First-principles data

1. Ba2LuWO6 [C2/m], fixed Ca2LuWO6 cell: PBEsol density of states within about 0.2 eV of the Fermi energy 0.228 states/eV per atom
2. In2Sb2Se3Te3 [P2/m]: r2SCAN+D4 density of states within about 0.2 eV of the Fermi energy 0.273 states/eV per atom
3. Cu6Sn [R-3m]: r²SCAN density of states within about 0.2 eV of the Fermi energy 0.281 states/eV per atom
4. FeB-type TiSi [Pnma], +1.2% shear strain between [001] and [100]: SCAN density of states within about 0.2 eV of the Fermi energy 0.278 states/eV per atom
5. SnHfWS6 [P3m1]: LDA density of states within about 0.2 eV of the Fermi energy 0.203 states/eV per atom
6. LaZnSn2 [P21/m], fixed LaZnGe2 cell: SOGGA density of states within about 0.2 eV of the Fermi energy 0.406 states/eV per atom
7. HgSnSTe [I-4m2]: r²SCAN density of states within about 0.2 eV of the Fermi energy 0.271 states/eV per atom
8. Ti2Pt6B [Fm-3m]: WC density of states within about 0.2 eV of the Fermi energy 1.458 states/eV per atom, spin polarization ratio near the Fermi energy 43.07 %, largest local magnetic moment (spin contribution) 0.644 μB
9. NbW3C4 [Fmm2]: r²SCAN density of states within about 0.2 eV of the Fermi energy 0.335 states/eV per atom
10. PtRhNiAl3 [P4mm]: r²SCAN density of states within about 0.2 eV of the Fermi energy 0.340 states/eV per atom
11. rhombohedral perovskite LaCuO3, +1% biaxial strain parallel to (0001), zero out-of-plane strain: vdW-DF-cx density of states within about 0.2 eV of the Fermi energy 0.290 states/eV per atom, ΔE vs. the undeformed cell 2.817 meV per atom, half-trace of the in-plane stress tensor (compression negative) 3.591 GPa
12. AgAl [Cmmm]: LDA (remark: doubtful) density of states within about 0.2 eV of the Fermi energy 0.339 states/eV per atom
13. V4Mo3Rh [P4/mmm]: TPSS density of states within about 0.2 eV of the Fermi energy 0.930 states/eV per atom
14. CuS [P63/mmc]: WC density of states within about 0.2 eV of the Fermi energy 0.733 states/eV per atom, mean magnitude of the group velocity on the Fermi surface 4.526 10⁵ m/s
15. Mo2Ir3Ni3 [P-6m2]: r²SCAN density of states within about 0.2 eV of the Fermi energy 0.807 states/eV per atom
16. HfTi3Bi2P2 [P3m1]: WC density of states within about 0.2 eV of the Fermi energy 0.383 states/eV per atom
17. Mo4Al3 [Fmmm]: PBEsol density of states within about 0.2 eV of the Fermi energy 0.556 states/eV per atom, shear modulus (VRH average) 86.90 GPa, isotropic Young's modulus in the Voigt–Reuss–Hill (VRH) scheme 227.6 GPa, νH 0.309, aggregate compressional wave velocity VP 6.546 km/s, aggregate shear-wave velocity VS 3.440 km/s
18. Lu3RuGa2Zn3 [P-62m]: HSE06 density of states within about 0.2 eV of the Fermi energy 0.685 states/eV per atom, shear modulus (VRH average) 35.28 GPa, isotropic Young's modulus in the Voigt–Reuss–Hill (VRH) scheme 92.55 GPa, elastic modulus C11 123.9 GPa, elastic modulus C12 54.57 GPa, elastic modulus C13 70.27 GPa
19. Ni8Zn [I4/mmm], ε = +2% along [110], all other strain components zero: SOGGA density of states within about 0.2 eV of the Fermi energy 1.606 states/eV per atom, spin polarization ratio near the Fermi energy -70.63 %, largest local magnetic moment (spin contribution) 0.506 μB
20. fcc Zr: PBEsol density of states within about 0.2 eV of the Fermi energy 1.424 states/eV per atom, mean magnitude of the group velocity on the Fermi surface 5.105 10⁵ m/s, shear modulus (VRH average) 31.51 GPa, isotropic Young's modulus in the Voigt–Reuss–Hill (VRH) scheme 85.20 GPa, νH 0.352, aggregate compressional wave velocity VP 4.501 km/s; vs observed: Zr (P63/mmc): Poisson's ratio = 0.332 (single crystal, Hill average of measured single-crystal constants), longitudinal speed of sound = 4.65 km/s (polycrystal, 293 K); Zr (hcp, P63/mmc): shear modulus = 35 GPa, Young's modulus = 98 GPa
21. Cr4RhPt [F-43m]: PBEsol+SOC density of states within about 0.2 eV of the Fermi energy 0.902 states/eV per atom
22. Hf2Mg2C [R-3m]: LDA density of states within about 0.2 eV of the Fermi energy 0.425 states/eV per atom
23. Pd4B [R-3m]: PBEsol density of states within about 0.2 eV of the Fermi energy 0.571 states/eV per atom
24. L21 MnCo2Al, +1.5% biaxial strain parallel to (001), zero out-of-plane strain: r²SCAN density of states within about 0.2 eV of the Fermi energy 0.781 states/eV per atom, mean magnitude of the group velocity on the Fermi surface 2.645 10⁵ m/s, spin polarization ratio near the Fermi energy -24.89 %, largest local magnetic moment (spin contribution) 3.199 μB